First-principles data

[r2SCAN+U] orthorhombic LaCuO3 (Cmcm, no. 63), no spin: calculated band gap = 0.36 eV
[r2SCAN+rVV10] cubic La3BiSe3 (Pm-3m, no. 221): calculated band gap = 0.58 eV
[DD-r2SCANH with spin-orbit coupling] orthorhombic As2S3 (Pmn2_1, no. 31): calculated band gap = 3.26 eV; vs measured: As2S3 (amorphous): optical gap = 2.26 eV (298 K, photon energy where absorption coefficient is 100 cm-1)
[DFT (r2SCAN)] tetragonal ZrSiO4 (I4_1/amd, no. 141): calculated band gap = 5.24 eV; vs measured: band gap = 7.1 eV (estimate from synchrotron-excited luminescence spectra)
[DD-r2SCANH with spin-orbit coupling] cubic Mg3ZnO4 (Pm-3m, no. 221): calculated band gap = 5.86 eV
[hybrid DFT (HSE06)] tetragonal BaWO4 (I4_1/amd, no. 141): calculated band gap = 6.09 eV
[hybrid DFT (HSE06)] NaSbSeS (Cc): calculated band gap = 1.66 eV
[DFT (r2SCAN)] rhombohedral NaPb2LaSnSe5 (R3m, no. 160): calculated band gap = 1.35 eV